Calculated properties

Calculations on the (0001) face of Ti5Si3B in P63/mcm with DFT-r2SCAN yield a surface energy of 2.28 J/m2.
Calculations on GeSb2Te4 in R3m with r2SCAN+D4 yield a mean atomic volume of 31.5 A^3/atom.
With DFT-r2SCAN, we obtain for Ti2VC3 in P-3m1 a net magnetization of 0.00 μ_B/atom.
With DFT-r2SCAN, we obtain for the (101) face of L10 TiGa (slab: large) a meta-GGA (r2SCAN) adsorption energy for *F of -2.396 eV.
Calculations on Gd8MnAl7O24 in P-1 with DFT-r2SCAN yield a B0 of 200 GPa.
With HSEsol, we obtain for Tl24Mg3SnCl32 in Pm-3m a mean atomic volume of 33.2 A^3/atom.
Calculations on Ba3SrCr4(PO4)8 in C2/m with r2SCAN+U (remark: the magnetic order is undecided) yield a net magnetization of 0.17 μ_B/atom.
With DFT-PBEsol, we obtain for CsIr2O6 in Fd-3m a net magnetization of 0.07 μ_B/atom.
Calculations on a neutral Na vacancy (VNa) in O'3-NaNiO2 (Na-rich) with r2SCAN+U yield a defect formation enthalpy ΔHf of 3.24 eV.
Calculations on rutile TiO2 with r2SCAN+rVV10 yield a mean atomic volume of 10.3 A^3/atom. Measurements on it find a volume of 10.41 Å³/atom (diffraction).
With r2SCAN+rVV10, we obtain for Ge3F8 in P21/c a mass density of 4.29 g/cc, a decomposition energy (negative if stable) of -25 meV/atom and an E_coh of 4.18 eV/atom.
With DFT-r2SCAN, we obtain for Lu8Y7GaO24 in P-3m1 a B0 of 151 GPa.
With DFT-HSE06, we obtain for Li2Cd2W2O9 in P-3c1 a net magnetization of 0.00 μ_B/atom.
With DFT-r2SCAN, we obtain for a neutral Au vacancy (VAu) in BaAu2 in P6/mmm a change in net magnetic moment per vacancy of 0.00 Bohr magnetons.
With DFT-r2SCAN, we obtain for Zr5CrSb2 in I4/mcm a maximum local magnetic moment of 2.83 Bohr magnetons, a volume magnetization μ0M of 0.00 T, a magnitude of the spin polarisation of the Fermi-level density of states of 0.00 % and an energy of the lowest non-ferromagnetic order relative to the ferromagnetic state of -78 meV per magnetic atom.
With HSE06+D3, we obtain for Cu2HgGeTe4 in I-42m a calculated minimum direct band gap of 0.56 eV, a calculated fundamental gap including spin–orbit effects of 0.25 eV, a mass density of 6.92 g/cc and a decomposition energy (negative if stable) of -14 meV/atom. As measured, it has a density of 6.783 g/cm³ (stannite, 300 K, X-ray).
Calculations on the (011) face of MoAl2 in Fddd with the study of adsorption in HSE06 (starting from r2SCAN's structures) yield a DFT-HSE06 adsorption energy of atomic hydrogen of -1.03 eV, a DFT-HSE06 adsorption energy of atomic sulfur of -2.33 eV and a HSE06 adsorption energy of H relative to that of S of 1.30 eV.
Calculations on the (100) face of LiAgIn2S4 in I-4 with r2SCAN+rVV10 yield a surface energy of 0.77 J/m2.
With r2SCAN+rVV10, we obtain for Y2CuGe in Amm2 a mass density of 5.84 g/cc, a decomposition energy (negative if stable) of 40 meV/atom, an E_coh of 4.88 eV/atom and a DOS at the Fermi level of 0.51 per eV per atom.
With r2SCANh, we obtain for LiFeTiO4 in Imma a net magnetization of 0.00 μ_B/atom. As measured, LiFeTiO4 (spinel, Fd-3m) has a saturation moment per atom of 0.02 μB (quenched from 1000 °C).
Calculations on a neutral Ca vacancy (VCa) in CaPd6As4 in P-6m2 (Ca-rich) with DFT-r2SCAN yield a defect formation enthalpy ΔHf of 3.12 eV.
Calculations on Sr5Ga6O14 in P21/c with DFT-HSE06 yield a calculated minimum direct band gap of 4.76 eV, a calculated fundamental gap including spin–orbit effects of 4.76 eV, a mass density of 4.90 g/cc and a decomposition energy (negative if stable) of 10 meV/atom.
With a hybrid's calculation of manganese's light (HSE06 ΔSCF on r2SCAN+U's structure, scaled to measurement), we obtain for KNaMg2Si4O10F2 in C2/m a Mn²⁺ emission energy of 1.78 eV.
With RPBE, we obtain for the (11-20) face of Cd5Te4Se in P3m1 (remark: relaxed again to a volume 10% larger than its try's) a H adsorption energy (RPBE) of 1.34 eV.
Calculations on Pt5Ga3 in Cmmm with DFT-r2SCAN yield a lowest formation energy of an AB + BA antisite defect pair of 0.87 eV.
With DFT-r2SCAN, we obtain for YRuSi2 in P21/m a mean atomic volume of 17.6 A^3/atom.
With r2SCANh, we obtain for Y7BiV8O32 in I-4 a mass density of 5.12 g/cc and a decomposition energy (negative if stable) of 23 meV/atom.
Calculations on CaLaSn2 in Pmmn with DFT-r2SCAN yield a net magnetization of 0.00 μ_B/atom.
Calculations on the (001) surface of Fe3Pd13 in Amm2 with DFT-r2SCAN yield a surface energy of 1.76 J/m2.
Calculations on In10Ge2O19 in Cmc21 with DFT-HSE06 yield a calculated minimum direct band gap of 2.41 eV, a calculated fundamental gap including spin–orbit effects of 2.41 eV, a mass density of 5.52 g/cc and a decomposition energy (negative if stable) of 123 meV/atom.
Calculations on the (100) face of diamond cubic Si in Fd-3m with r2SCAN+rVV10 yield a χ (semilocal DFT) of 4.44 eV and an IE (semilocal DFT) of 5.17 eV. When it is measured, the electron affinity is 3.83 eV ((100) face, angle-resolved UPS) and the ionisation energy is 5.11 eV (single crystal, (100) face, photoelectric yield threshold).
With DFT (LDA), we obtain for C40 CrSi2 a net magnetization of 0.00 μ_B/atom.